Calculated properties

EuCo9Au4 [I4/mcm] by PBE+U -> maximum local spin moment 6.740 μ_B
R-phase bismuth iron oxide by mBJ -> maximum local spin moment 4.012 μ_B; vs expt.: ordered moment 3.9 μB (for Fe, give or take 0.2, including the spin that spreads onto neighbouring oxygen, at 5 K, by inelastic neutron scattering, on a single crystal)
RbCoF3 [Pm-3m] by DFT (LDA) -> maximum local spin moment 2.597 μ_B; vs expt.: RbCoF3 (phase not stated): ordered moment 3 μB (for Co, 4.2 K)
niobium vanadium rhenium germanide (Nb2VRe3Ge3) [No. 46] by DFT-PBE -> maximum local spin moment 0.000 μ_B
CoZnO2 [P3m1], P3m1 order with 17% unlike pairs by DFT-HSE06 -> maximum local spin moment 2.672 μ_B
calcium manganese fluoride (CaMnF4) [No. 140], under biaxial strain of +2.4% in the (001) plane by DFT-r2SCAN -> maximum local spin moment 4.208 μ_B
indium manganese oxide (In2Mn2O7) [No. 227], FM spin arrangement by PBE+U -> maximum local spin moment 2.782 μ_B
copper cadmium iron fluoride (CuCdFeF6) [No. 163] by PBE+U -> maximum local spin moment 4.300 μ_B
magnesium cobalt manganese oxide (MgCo2Mn2O8) [No. 44] by DFT-r2SCAN -> maximum local spin moment 2.970 μ_B
cesium copper cobalt oxide (Cs3CuCoO4) [No. 63] by DFT-r2SCAN -> maximum local spin moment 1.720 μ_B
KRb3Ni2O4 [Amm2], +2.4% biaxial strain in the (001) plane by LDA+U -> maximum local spin moment 1.317 μ_B
Mn2SbPSe6, ultrathin sheet by DFT-PBE -> maximum local spin moment 3.708 μ_B
potassium cobalt tin oxide (KCoSn3O8) [No. 8] by PBE+U -> maximum local spin moment 0.000 μ_B
cerium tritelluride (CeTe3), ultrathin sheet by DFT (LDA) -> maximum local spin moment 0.620 μ_B
intermetallic Mn3Pt12Al [No. 187] by DFT-PBE -> maximum local spin moment 3.750 μ_B
Ba4Co6MoO16 [Fmm2] by PBE+U -> maximum local spin moment 2.940 μ_B